When unstrained HgTe (phase not stated) is measured, the band gap is 0.0 eV (zero-gap material). HSE predicts that cinnabar HgTe (uniaxial strain ∥ [0001]: -3.6%) has a calculated band gap of 1.29 eV.

SevenNet-0 (machine-learned potential) gives Sc4SeO2 in R-3m (remark: doubtful: it relaxed to a cell whose proportions differ from the given one's by over 8%) a shear modulus (Hill average) of 40.41 GPa, a Young's modulus (Hill average) of 112.9 GPa, an elastic constant C11 of 217.9 GPa, an elastic constant C12 of 147.4 GPa, an elastic constant C13 of 161.8 GPa and an elastic constant C33 of 303.0 GPa.

MS2 gives ZnIn2GeO6 in P-6m2 (remark: doubtful: it includes the strain energy of another functional's geometry) a formation energy of -1.55 eV per atom.

HSE predicts that MnOBr in Pmmn has a calculated band gap of 0.00 eV.

SCAN gives Cu₂AgNi in P2/m a density of states within about 0.2 eV of the Fermi level of 0.487 states/eV per atom and a mean Fermi velocity of 5.281 10⁵ m/s.

DFT-LDA predicts that SrPtGe in P213 has a formation energy of -0.91 eV per atom.

r²SCAN gives Sn₄Co₂Y₃ in P6̄ a formation energy of -0.52 eV per atom.

r2SCAN+rVV10 predicts that Al₃CuCo₂ in P4/mmm (+0.75% biaxial strain parallel to (100)) has a density of states within about 0.2 eV of the Fermi level of 0.372 states/eV per atom, an energy relative to the unstrained cell of 1.202 meV/atom and a mean in-plane stress, positive in tension of 2.199 GPa.

r²SCAN gives Al₄Cu₂Ag in R3̄m (lattice parameters set to AgCu₂Sn₄ values) a mean distance to the nearest neighbour of 2.625 Å and a mean distance from the Al site to its first shell of neighbours of 2.709 Å.

r²SCAN predicts that Al₃NiRhPt in P4mm (uniaxial strain ∥ [110]: -1.2%) has a lattice constant a of 2.916 Å, a lattice constant c of 9.243 Å, a density of 9.249 g/cm³, a mean distance to the nearest neighbour of 2.534 Å, a shortest distance from Pt to its first shell of neighbours of 2.641 Å and a longest distance from Pt to its first shell of neighbours of 3.179 Å.

SOGGA predicts that CdMgSe₂ in Amm2 (+0.5% biaxial strain parallel to (100)) has a median energy of the optical transitions of 5.292 eV, an energy relative to the unstrained cell of 0.052 meV/atom and a mean in-plane stress, positive in tension of 0.164 GPa.

HSE06+D3(BJ) predicts that SiSe₂ in Pa3̄ (remark: doubtful: it includes the strain energy of another functional's geometry) has an energy relative to the P21/c structure of 432.8 meV/atom.

As measured, unstrained CeSF (PbClF type, P4/nmm) has a = 4.01, c = 6.95 Å. As measured, unstrained CeSF (tetragonal PbFCl type, P4/nmm) has a density of 5.62 g/cm³ (298 K, directly measured, not X-ray). GGA-PBEsol gives CeSF in P4/nmm (+0.75% biaxial strain parallel to (001)) a lattice constant a of 3.910 Å, a lattice constant c of 6.851 Å, a density of 6.062 g/cm³, a mean distance to the nearest neighbour of 2.633 Å, a shortest distance from S to its first shell of neighbours of 2.834 Å and a longest distance from S to its first shell of neighbours of 3.435 Å.

vdW-DF2 predicts that Ni₅GeSi in P4/mmm (+2% biaxial strain parallel to (110)) has a density of states within about 0.2 eV of the Fermi level of 0.261 states/eV per atom.

r²SCAN gives BiLiBa in P6₃/mmc (sheared by +5.4% between the [0001] and [11̄00] axes) a calculated smallest direct gap of 1.013 eV.

GGA-PBEsol predicts that MgCaGe in P6̄2m has an elastic constant C44 of 47.51 GPa, a Poisson's ratio (Hill average) of 0.164, a longitudinal speed of sound in a polycrystal of 5.696 km/s, a transverse speed of sound in a polycrystal of 3.612 km/s and an elastic Debye temperature of 418.4 K.

r2SCAN+rVV10 predicts that BaFe4O7 in P63/m (remark: not the ground state) has a magnetic moment of 1.67 μB per atom.

HSE predicts that Al₂Ga₂ZnMgO₈ in Imm2 (-1% biaxial strain parallel to (001)) has a calculated smallest direct gap of 5.535 eV, a median energy of the optical transitions of 13.67 eV, an energy relative to the unstrained cell of 1.684 meV/atom and a mean in-plane stress, positive in tension of -2.641 GPa.

Experimentally, unstrained Zr2La2O7 (Fd-3m) has a volume of 14.26 Å³/atom (diffraction). HSE gives pyrochlore-type Zr₂La₂O₇ (+2.4% biaxial strain parallel to (111)) a volume of 14.7 Å³ per atom.

DFT-LDA gives LiO₂Br in Cmcm a calculated band gap of 1.23 eV.

GGA-PBEsol gives NbW₂ZrC₄ in C2/m (+2.4% biaxial strain parallel to (001)) a density of states within about 0.2 eV of the Fermi level of 0.315 states/eV per atom, an energy relative to the unstrained cell of 26.23 meV/atom and a mean in-plane stress, positive in tension of 15.41 GPa.

r²SCAN predicts that In₃Pd₄ in R3̄ has a bulk modulus of 128 GPa.

GGA-PBEsol gives Al₂NaKGe₂ in P4mm a lowest optical phonon at the zone centre (negative if imaginary) of 63.78 cm⁻¹.

r2SCAN+rVV10 gives NiTa2Se6 in C2/m a mean distance from the Ta site to its 7 nearest neighbours of 2.627 Å.